Calculated properties

Q: What does r2SCAN+rVV10 give for the (112̄0) surface of AlBNSb in P3m1 (5.1-Å-thick slab)?
A: The electron affinity (EA) is 4.4 eV.

Task: estimate the PBE+D4 result for neutral phosphorus on the nitrogen site (PN) (site 2 of 3) in Ga₂Al₂N₃P in P3m1 (32 atoms/cell).
Answer: N(E) within ~0.4 eV of E_F 0.061 states/eV per atom

Task: estimate the DFT (LDA) result for GaSc₂SbSeTe₅ in Pm.
Answer: calculated bandgap 0.0 eV

Task: estimate the DFT-PBE result for substitutional aluminum on the silicon site (AlSi) (site 1 of 2) in HfSiC₂ in P3m1 (1 out of 8).
Answer: substitution energy 1.0 eV

Task: estimate the PBE0 result for ordered Cd₀.₂₅Mg₀.₇₅O in Amm2.
Answer: calculated bandgap 3.9 eV

Task: estimate the DFT-PBE result for the (001) surface of intermetallic Mn₂Ru₃ in Immm (13.3-Å-thick slab) (remark: not the ground state).
Answer: net magnetic moment μ 0.6 Bohr magnetons per atom

Task: estimate the DFT-PBE result for ordered Zn₀.₅Cd₀.₅S₀.₅Se₀.₅ in I2₁2₁2₁.
Answer: Cd₂SSe–Zn₂SSe mixing energy (P4̄m2 endmembers as reference) 5.511 meV atom⁻¹

Q: What does PET-MAD-S 1.6 (machine-learned potential) give for ordered Sn₀.₂₅Si₀.₇₅C in Cm?
A: The Voigt–Reuss–Hill shear modulus is 63.89 GPa, the Young's modulus (Voigt–Reuss–Hill average) is 169.1 GPa, the highest phonon frequency at q = 0 for the cell used in the calculation is 993.6 1/cm, the VRH Poisson's ratio is 0.323, the speed of sound (longitudinal, polycrystalline) is 7.487 km s⁻¹ and the isotropic aggregate V_S is 3.826 km s⁻¹.

Task: estimate the PBE+D3(BJ) result for a two-dimensional crystal of tetradymite-type Sb₂SeTe₂ (2L).
Answer: electron affinity (EA) 4.3 eV

Task: estimate the LDA (VWN) result for MoCrS₄ (molybdenum chromium sulfide) in P6̄m2.
Answer: calculated HOMO-LUMO gap 0.150 eV

Task: estimate the DFT-PBE result for cubic strontium disilicide.
Answer: formation energy -0.4 eV/atom
When SrSi2 (I41/amd) is measured, the formation enthalpy is -120.9 kJ/mol, or -0.4177 eV/atom (298 K, Knudsen effusion mass spectrometry and weight loss).

Task: estimate the SevenNet-0 (machine-learned potential) result for a neutral oxygen vacancy defect (VO) in thorium oxysulfide in P4/nmm (supercell size: 24 atoms, reference: pure elements).
Answer: formation energy E_f 5.7 eV

Task: estimate the DFT-PBE result for intermetallic Co₈IrAg₂Cu in Pm.
Answer: N(E) within ~0.4 eV of E_F 0.987 states/eV per atom, near-E_F spin polarization -51.00 % and largest atomic spin magnetic moment 1.725 μB

Task: estimate the r2SCAN+rVV10 result for ordered TiS₁.₅Se₀.₅ in P3m1 (remark: doubtful: the average over energy may be far from the value at the Fermi level itself, and can even change the other way).
Answer: N(E) within ~0.4 eV of E_F 0.270 states/eV per atom

Task: estimate the optB88-vdW result for a neutral oxygen vacancy defect (VO) in ZrSiO in P4/nmm (24 atoms/cell).
Answer: N(E) within ~0.4 eV of E_F 0.234 states/eV per atom

Q: What does LAK give for TaSiC₂ in P3m1 (remark: doubtful: it includes the strain energy of another functional's geometry)?
A: The formation energy is -0.1 eV/atom.